DFT results

Q: What does PBE give for SnEuNSb in P3m1?
A: The density is 6.840 g/cm³, the mean distance to the nearest neighbour is 2.415 Å, the lattice constant a is 3.711 Å, the lattice constant c is 8.273 Å and the mean distance from the Sb site to its first shell of neighbours is 2.898 Å.

Q: What does PBE+D3(BJ) give for ZrHf<sub>2</sub>Se<sub>5</sub>Te in Cm (-1.5% biaxial strain parallel to (100))?
A: The energy relative to the unstrained cell is 2.641 meV/atom and the mean in-plane stress, positive in tension is -1.050 GPa.

Q: What does r2SCAN0 give for Ru4GeSi3 in R3 (+2.4% biaxial strain in the (11-20) plane) (remark: doubtful: the step to a band edge, which was taken from another method's bands, may not hold here)?
A: The theoretical smallest direct gap is 1.358 eV.

Task: estimate the PBE result for Al<sub>2</sub>MgO<sub>4</sub> in Imma.
Answer: volume 9.6 Å³/atom
As measured, Al2MgO4 (Fd-3m) has a volume of 9.42 Å³/atom (diffraction).

Q: What does PBE give for Ti<sub>2</sub>P<sub>4</sub>Se in P-6m2 (remark: doubtful: it includes the strain energy of another functional's geometry)?
A: The formation energy is -0.10 eV/atom.

Task: estimate the PBE result for AuIn in P4/mmm (started as P4/mmm).
Answer: lattice constant a 3.783 Å, lattice constant c 2.978 Å, density 12.15 g/cm³, mean distance to the nearest neighbour 2.978 Å and shortest distance from Au to another atom 2.978 Å

Q: What does r²SCAN give for AlFe<sub>2</sub>Mo in I4/mmm?
A: The density of states within about 0.4 eV of the Fermi level is 0.566 states/eV per atom and the largest spin moment on one atom is 2.177 μB.

Q: What does PBEsol give for ZnCdSi<sub>2</sub>O<sub>6</sub> in R3 (+1% [1-100] uniaxial strain) (remark: doubtful)?
A: The hole mass (harmonic mean over directions) is 2.049 m_e.

Q: What does WC give for RuAlLa<sub>2</sub>O<sub>6</sub> in P4/mmm (at 3 gigapascals)?
A: The density of states within about 0.2 eV of the Fermi level is 0.341 states/eV per atom.

Task: estimate the PET-MAD-S 1.6 (machine-learned potential) result for Ga<sub>4</sub>Ru<sub>3</sub> in C2/m.
Answer: volume 16.3 Å³/atom

Task: estimate the PET-MAD-S 1.6+D3(BJ) (machine-learned potential) result for BiTeBr in P6<sub>3</sub>mc.
Answer: formation energy -0.66 eV/atom
In the lab, BiTeBr (P3m1) shows a formation enthalpy of -127.2 kJ/mol, or -0.4394 eV/atom (298 K, from decomposition vapour pressure data).

Task: estimate the PBEsol result for Li6Cl5I in Cmmm.
Answer: volume 18.1 Å³/atom

Task: estimate the rSCAN result for NiPdPtRu<sub>3</sub> in Pmm2 (+1% biaxial strain parallel to (001)).
Answer: density of states within about 0.2 eV of the Fermi level 1.448 states/eV per atom

Task: estimate the PBE result for HgZnS<sub>2</sub> in P-4m2.
Answer: lowest optical phonon at the zone centre (negative if imaginary) 29.03 cm⁻¹

Q: What does r²SCAN give for V<sub>4</sub>LuBa<sub>3</sub>O<sub>12</sub> in R-3m?
A: The net magnetic moment is 0.05 μB/atom.

Q: What does rVV10 give for TiTa3O8 in P2/m?
A: The net magnetic moment is 0.06 μB/atom.